{"formula": "Cm2GeBr2", "sg": "P-3m1", "xc": "HSE06", "calculated band gap [eV]": 0.53}
{"formula": "Cs2Ag2SeS", "sg": "P21/m", "xc": "r2SCAN+rVV10", "calculated band gap [eV]": 2.24}
{"formula": "ordered W0.5Mo0.5Te0.5Se1.5", "sg": "P3m1", "xc": "HSE06", "calculated band gap [eV]": 0.89}
{"formula": "ordered Hg0.75Cd0.25S", "sg": "Pmn21", "xc": "HSE06", "calculated band gap [eV]": 0.89}
{"formula": "GaTaO4", "sg": "C2/m", "xc": "HSE06", "calculated band gap [eV]": 5.82, "experimental value": "GaTaO4 (P2/c): band gap = 4.61 eV (powder, diffuse reflectance)"}
{"formula": "Bi5CoFe4O15", "sg": "P1", "xc": "HSE06", "calculated band gap [eV]": 3.11}
{"formula": "KTl3Mn2Cl9", "sg": "P-3m1", "xc": "HSE06", "calculated band gap [eV]": 0.00}
{"formula": "MnCrSbF6", "sg": "C2/c", "xc": "HSE06", "calculated band gap [eV]": 2.35}